First-principles data

SnMgO2 [Imma] was studied in PET-OMat-S (machine-learned potential), where its volume per atom equals 17.5 Å3/atom.
Within PBEsol, Sn2Cu3Co3 [Amm2] is found to have a volume per atom of 12.9 Å3/atom.
Li4Cl3Br [Cmmm] (-1% uniaxial strain along [100]) was studied in PET-OMAD-S (machine-learned potential), where its volume per atom equals 17.1 Å3/atom.
In the lab, CoHf (Pm-3m) shows a volume of 15.84 Å³/atom (diffraction). B2 CoHf [Pm-3m] was studied in PET-OMat-S (machine-learned potential) (remark: not the ground state), where its volume per atom equals 15.7 Å3/atom.
Within MACE-MPA-0 (machine-learned potential), HfLi2N2 [P-3m1] is found to have a volume per atom of 10.0 Å3/atom.
WVTaN3 [Amm2] was studied in r²SCAN, where its volume per atom equals 9.9 Å3/atom.
Experimentally, Mo2N (I41/amd) has a volume of 11.76 Å³/atom (diffraction). Within MACE-MPA-0 (machine-learned potential), Mo2N [R-3m] is found to have a volume per atom of 11.9 Å3/atom.
Within PET-OMAD-S (machine-learned potential), Pb2SSe [R-3m] is found to have a volume per atom of 27.1 Å3/atom.
Within PET-OMat-S (machine-learned potential), Co3Ru3Nb2 [P-4m2] (+0.5% uniaxial strain along [100]) is found to have a volume per atom of 13.6 Å3/atom.
Experiment gives unstrained C (R-3m) a volume of 8.74 Å³/atom (diffraction). 3R graphite (C) (+1% biaxial strain in the (0001) plane) was studied in r2SCAN+rVV10, where its volume per atom equals 8.9 Å3/atom.
Within LDA, In2ClI [Amm2] (+3.6% biaxial strain in the (001) plane) is found to have a volume per atom of 31.4 Å3/atom.
Zn5SSe2Te2 [Imm2] (-2.4% uniaxial strain along [100]) was studied in PBEsol, where its volume per atom equals 23.6 Å3/atom.
NbTaK2O6 [R3m] (-0.75% biaxial strain in the (0001) plane) was studied in rev-vdW-DF2, where its volume per atom equals 12.9 Å3/atom.
Within LDA, WSTe [R3m] (at 2 GPa) is found to have a volume per atom of 19.6 Å3/atom.
NaZnAs [P4/nmm] was studied in r²SCAN, where its volume per atom equals 20.2 Å3/atom.
Al4NAs2Sb [Pmm2] was studied in PET-OMAD-S (machine-learned potential), where its volume per atom equals 20.1 Å3/atom.
Within PBE+D3(BJ), CdPbI4 [P3m1] is found to have a volume per atom of 38.4 Å3/atom.
Within r²SCAN, CoIrMo2 [P3m1] is found to have a volume per atom of 14.3 Å3/atom.
In experiments on unstrained PaNa3F8 (I4/mmm), the volume is 13.38 Å³/atom (100 K, diffraction). PaNa3F8 [I4/mmm] (+2.4% uniaxial strain along [001]) was studied in r²SCAN, where its volume per atom equals 13.5 Å3/atom.
Within PET-OMat-S (machine-learned potential), PdCo2Si6 [P-3m1] is found to have a volume per atom of 13.9 Å3/atom.
PtCu2Al6 [I4/mmm] (at 3 GPa) was studied in PW91, where its volume per atom equals 16.3 Å3/atom.
Within PBE, GaInPSb [Pmm2] (-1.2% biaxial strain in the (100) plane) is found to have a volume per atom of 27.6 Å3/atom.
Within PBEsol, InVLu [Fmm2] (-1.5% biaxial strain in the (010) plane) is found to have a volume per atom of 20.2 Å3/atom.
As measured, unstrained PbTiO3 (P4mm) has a volume of 12.63 Å³/atom (diffraction). tetragonal PbTiO3 [P4mm] (+2.4% uniaxial strain along [110]) was studied in PET-OMat-S+D3(BJ) (machine-learned potential), where its volume per atom equals 12.8 Å3/atom.